Calculations on Janus SnSSe with B3PW91 yield a calculated direct gap Eg,dir of 2.276 eV.
Calculations on half-Heusler CoMnSb (F-43m) with PBEsol yield a single-crystal elastic constant C12 of 97.45 GPa, a single-crystal elastic constant C44 of 59.57 GPa, a largest local magnetic moment (spin contribution) of 3.057 μB, a Hill-averaged Poisson ratio of 0.309, a polycrystalline longitudinal elastic wave velocity vl of 5.151 km s⁻¹ and a transverse sound velocity vt of the polycrystalline aggregate of 2.707 km s⁻¹.
With AM05, we obtain for KNbO₃ (Amm2, no. 38) (remark: doubtful: it includes the strain energy of another functional's geometry) an E_form of -2.5 eV per atom. Experiment gives it a formation enthalpy of -1336 kJ/mol, or -2.769 eV/atom (orthorhombic perovskite, powder, 298 K, oxide melt solution calorimetry with thermochemical cycle).
With PBE, we obtain for Ti₃Mo₃C₂N₄ (P-3m1, no. 164) an electronic density of states near the Fermi level (within about 0.4 eV) of 0.458 states/eV per atom.
With r²SCAN, we obtain for K2SbNbO6 (Fm-3m) an average electron effective mass of 0.34 mₑ.
Calculations on cubic perovskite CsCaF₃ with HSE06@PBE yield a calculated bandgap energy of 9.0 eV.
Calculations on CoZn (P-6m2, no. 187) ((0001) plane strained biaxially by +2.25%) with PBE (remark: doubtful) yield an E_strain of 10.16 meV/atom.
Calculations on NaAgCl₂ (R3m, no. 160) with WC (remark: doubtful) yield a hole eff. mass (directional harmonic avg.) of 1.082 mₑ.